DFT results

[PBE+D3(BJ)] ordered WS1.25Te0.75 (P3m1, No. 156), Ta-on-W substitution (site 4 of 4), site fraction 1/12: a-axis lattice constant = 3.276 angstrom, lattice parameter c = 25.34 angstrom, mean dopant-site bond length (CN = 6) = 2.462 angstrom, relative change in volume per atom = -0.064 %
[rev-vdW-DF2] GeBiSbSe4, neutral Se-on-Ge antisite in a sheet, calculated in a cell of 28 atoms (remark: doubtful): electron affinity (EA) = 4.85 eV
[DFT-PBE] Ag2Ni3Sn2 (C2/m), (001) surface, 10.2 Å film: mean nearest-neighbour (NN) spacing = 2.548 angstrom, film thickness measured between the outermost atomic centers = 8.326 angstrom, shortest interatomic distance d_min = 2.451 angstrom
[r2SCAN+D3(BJ)] zinc-blende HgSe (F-43m), (110) surface, 8.8 Å film: valence band maximum below the vacuum level = 5.49 eV; vs lab value: HgSe (F-43m): ionisation energy = 5.8 eV (photoelectric threshold)
[PET-MAD-S 1.6 (machine-learned potential)] HfTiO4 (I41/amd), (110) surface, 4.8 Å film: γ_surf = 1.19 J/m²
[rev-vdW-DF2] TaMoSe3Te (P3m1, No. 156), P-on-Se substitution (site 1 of 3), site fraction 1/12: a-axis lattice constant = 3.425 angstrom, lattice parameter c = 13.27 angstrom, mean dopant-site bond length (CN = 3) = 2.429 angstrom, relative change in volume per atom = -0.449 %
[HSE06@PBE] K2S (Fm-3m): calculated smallest valence-to-conduction band gap at the same k-point = 3.842 eV
[HSE06@PBE] bismuth(III) telluride (R-3m, No. 166), two-dimensional crystal, 1L: calculated VBM–CBM gap = 1.59 eV; vs lab value: Bi2Te3 (R-3m): band gap = 0.1 eV (film, 2 layers, Scanning tunnelling spectroscopy)